First-principles data

With DFT (LDA), we obtain for WC-type molybdenum monophosphide ([11̄00] axis strained by +2.4%, remaining dimensions unchanged) (remark: without LO-TO splitting) a top zone-centre optical mode of 411 cm⁻¹. In the lab, unstrained MoP (P-6m2) shows a highest zone-centre phonon of 409 cm⁻¹ (single crystal, Raman at room temperature).
With DFT (r2SCAN), we obtain for InY₅N₆ (space group P2/m, monoclinic) (ε_biax = +1.6% in the (010) plane) (remark: without LO-TO splitting) a top zone-centre optical mode of 566 cm⁻¹.
Calculations on RhTeS₂ (space group C2/m, monoclinic) (ε_biax = +2.4% in the (001) plane) with DFT (PBEsol) (remark: without LO-TO splitting) yield a top zone-centre optical mode of 354 cm⁻¹.
With PET-OMat-S (machine-learned potential), we obtain for SnCuZr (space group P6̄m2, hexagonal) (remark: without LO-TO splitting) a top zone-centre optical mode of 215 cm⁻¹.
With rev-vdW-DF2, we obtain for CuC2N3 (space group Cmcm) (remark: without LO-TO splitting) a top zone-centre optical mode of 2375 cm⁻¹. In the lab, it shows a highest zone-centre phonon of 2294 cm⁻¹ (powder, Raman and infrared spectroscopy).
Calculations on CdMg2SeTe2 (space group I-4m2) with DFT (PBEsol) (remark: without LO-TO splitting) yield a top zone-centre optical mode of 277 cm⁻¹.
With DFT (PBEsol), we obtain for Ta3NbW2Ag2 (space group Pmm2) (remark: without LO-TO splitting) a top zone-centre optical mode of 216 cm⁻¹.
Calculations on LuTlSSe (space group P-6m2) with SevenNet-l3i5 (machine-learned potential) (remark: without LO-TO splitting) yield a top zone-centre optical mode of 249 cm⁻¹.
Calculations on AlB₃N₃P (space group R3m, rhombohedral) with hybrid DFT (HSE06) (remark: without LO-TO splitting) yield a top zone-centre optical mode of 1176 cm⁻¹.
With DFT (r2SCAN), we obtain for trirutile-type magnesium ditantalate (+3% (001) biaxial strain, out-of-plane dimension fixed) (remark: without LO-TO splitting) a top zone-centre optical mode of 838 cm⁻¹.
Calculations on Hf₂N₂Se (space group P6₃/mmc, hexagonal) with DFT (r2SCAN) (remark: without LO-TO splitting) yield a top zone-centre optical mode of 645 cm⁻¹.
With DFT (PBEsol), we obtain for Au₂Zr₈InMg (space group I4/mmm, tetragonal) (remark: without LO-TO splitting) a top zone-centre optical mode of 255 cm⁻¹.
Calculations on AlCu (space group Pm3̄m, cubic) (ε_biax = +0.8% in the (001) plane) with HISS (remark: without LO-TO splitting) yield a top zone-centre optical mode of 248 cm⁻¹.
Calculations on WOBr3 (space group C2/m) (-1% uniaxial strain along [100]) with rVV10 (remark: without LO-TO splitting) yield a top zone-centre optical mode of 537 cm⁻¹.
Calculations on Ni₂V₃ (space group I4/mmm, tetragonal) (under uniaxial strain of +1% in the [001] direction) with DFT (r2SCAN) (remark: without LO-TO splitting) yield a top zone-centre optical mode of 305 cm⁻¹.
Calculations on ScK₂SbTe₃S (space group Pm, monoclinic) (under uniaxial strain of -1.2% in the [001] direction) with DFT (r2SCAN) (remark: without LO-TO splitting) yield a top zone-centre optical mode of 246 cm⁻¹.
With DFT (PBEsol), we obtain for SnGaCo (space group F4̄3m, cubic) (remark: without LO-TO splitting) a top zone-centre optical mode of 210 cm⁻¹.
With SevenNet-0 (machine-learned potential), we obtain for VCdCu₂S₂Se₂ (space group Fmm2, orthorhombic) (remark: without LO-TO splitting) a top zone-centre optical mode of 353 cm⁻¹.
With DFT (r2SCAN), we obtain for Ru₂MoW₃ (space group Cmmm, orthorhombic) (using the Nb₃MoRu₂ cell parameters) (remark: without LO-TO splitting) a top zone-centre optical mode of 218 cm⁻¹.
Calculations on magnesium metasilicate (space group Ibam, orthorhombic) (+3.38% [001]/[010] shear strain) with PET-OMat-S (machine-learned potential) (remark: without LO-TO splitting) yield a top zone-centre optical mode of 1086 cm⁻¹. When unstrained MgSiO3 (R-3) is measured, the highest zone-centre phonon is 802 cm⁻¹ (powder, 293 K, Raman spectroscopy).
With r²SCAN+D3(BJ), we obtain for diphosphorus trisulfide (space group P2₁/c, monoclinic) (using the As₂S₃ cell parameters) (remark: without LO-TO splitting) a top zone-centre optical mode of 495 cm⁻¹.
With DFT (r2SCAN), we obtain for ScBa₂O₃ (space group Immm, orthorhombic) (under uniaxial strain of +1.5% in the [001] direction) (remark: without LO-TO splitting) a top zone-centre optical mode of 453 cm⁻¹.
Calculations on Cd3ZnSe4 (space group R3m) with DFT (r2SCAN) (remark: without LO-TO splitting) yield a top zone-centre optical mode of 222 cm⁻¹.
With GFN1-xTB (tight binding), we obtain for Sn₄CGe₃ (space group P3m1, trigonal) (remark: without LO-TO splitting) a top zone-centre optical mode of 555 cm⁻¹.